Simulation summary

W3S4Se2 (Cm)
functional: PBE+D3(BJ)
remark: doubtful
me*: 0.52 m0

ordered Sc0.5In0.5N (Pmmn)
functional: PET-OMat-S (machine-learned potential)
ΔEf: -0.82 eV/atom

rhombohedral tungsten disulfide, nanosheet, 5 layers
functional: DFT-LDA
calculated bandgap energy: 0.87 eV
measured: WS2 (3-layer polytype, R3m): optical gap 1.7 eV (nanostructure, 2 layers, photoluminescence)

ordered W0.5Mo0.5Se1.75Te0.25 (Pm), nanosheet, 2 layers
functional: HSEsol
calculated bandgap energy: 1.62 eV